At the DFT-r2SCAN level, HfCuKSe3 [Cmcm] shows a theoretical band gap of 0.64 eV. In experiments on HfCuKSe3 (P21/m), the band gap is 1.3 eV (powder, diffuse reflectance).
According to DFT-HSE06, WLaKO5 [P2_12_12_1] has a theoretical band gap of 4.85 eV.
At the DFT-r2SCAN level, Zr12Pb5N8 [P-6m2] shows a theoretical band gap of 0.00 eV.
According to DFT-HSE06, Sr3As4Te3 [P2/c] has a theoretical band gap of 0.83 eV.
At the PBE0 level, EuLu6ZrMo12O48 [P1] shows a theoretical band gap of 1.85 eV.
According to r²SCAN+rVV10, SnSi2S5 [P4_12_12] has a theoretical band gap of 2.40 eV.
At the DFT-HSE06 level, La2Pb2O7 [Fd-3m] shows a theoretical band gap of 2.14 eV.
At the DFT-HSE06 level, NbTiGdO6 [P2_1/c] shows a theoretical band gap of 5.15 eV.
At the DFT-HSE06 level, HfInCuSe3 [Cmcm] shows a theoretical band gap of 1.14 eV.
According to DFT-HSE06, AlLaBa2O5 [Fmmm] has a theoretical band gap of 4.31 eV.
According to DFT-HSE06, AlCa3LiAs2S2 [P2/m] has a theoretical band gap of 1.66 eV.
At the DFT-HSE06 level, ZnS [R3m] shows a theoretical band gap of 3.38 eV. Experiment gives ZnS (sphalerite, F-43m) a band gap of 3.6 eV.
According to DFT-r2SCAN, Al4CuLi3Si8O24 [P2] has a theoretical band gap of 2.74 eV.
At the DFT-HSE06 level, MoV7Ag8F48 [C2/m] shows a theoretical band gap of 0.16 eV.
At the DFT-HSE06 level, ZrSr2GeO6 [Ima2] shows a theoretical band gap of 4.54 eV.
At the DFT-HSE06 level, SrHg3Ti4O12 [Im-3] shows a theoretical band gap of 3.06 eV.
At the DD-r²SCANH with spin-orbit coupling level, Cd5Mg7O12 [P-3m1] shows a theoretical band gap of 2.56 eV.
At the DFT-HSE06 level, CsMgTeF [P-42m] shows a theoretical band gap of 3.28 eV.
According to DFT-HSE06, HgCd3TeS3 [Cm] has a theoretical band gap of 1.39 eV.
At the DFT-HSE06 level, As7P [R3m] shows a theoretical band gap of 0.00 eV.
At the evGW0 level, SnTe2O6 [Pa-3] shows a theoretical band gap of 6.39 eV.
At the DFT-HSE06 level, TcPt15S16 [C2/m] shows a theoretical band gap of 0.70 eV.
At the r²SCAN+U+rVV10 level, Co2O3 [I-4m2] shows a theoretical band gap of 1.46 eV. In the lab, Co2O3 (phase not stated) shows a band gap of 1.8 eV (approximate value).
At the DFT-HSE06 level, SnInCuS4 thiospinel [Imma] shows a theoretical band gap of 1.32 eV. As measured, SnInCuS4 (alloy, Fd-3m) has a band gap of 1.52 eV (UV-vis-NIR spectroscopy).
At the DFT-HSE06 level, Li3CuGa2Al2Ge8N16 [P1] shows a theoretical band gap of 2.75 eV.
At the r²SCAN+rVV10 level, GdKO2 [R-3m] shows a theoretical band gap of 4.04 eV.
According to r²SCAN+rVV10, SeO2 [I4/m] has a theoretical band gap of 4.34 eV.
At the PBE0 level, Sc2Sr2O5 [Cmcm] shows a theoretical band gap of 5.54 eV.
According to DFT-HSE06, CdS [C2/m] has a theoretical band gap of 2.30 eV. In experiments on CdS (P63mc), the band gap is 2.4 eV (bulk).
At the DFT-HSE06 level, Bi6RhThO32N8 [Cm] shows a theoretical band gap of 3.33 eV.
At the DFT-HSE06 level, ordered Ga1.5Al0.5O3 [I4_1/amd] shows a theoretical band gap of 3.94 eV. Experimentally, Ga1.5Al0.5O3 (alloy, monoclinic beta, C2/m) has a band gap of 5.15 eV (film, XPS energy loss onset).
According to DFT-r2SCAN, Ga2Co3B3 [Cmcm] has a theoretical band gap of 0.00 eV.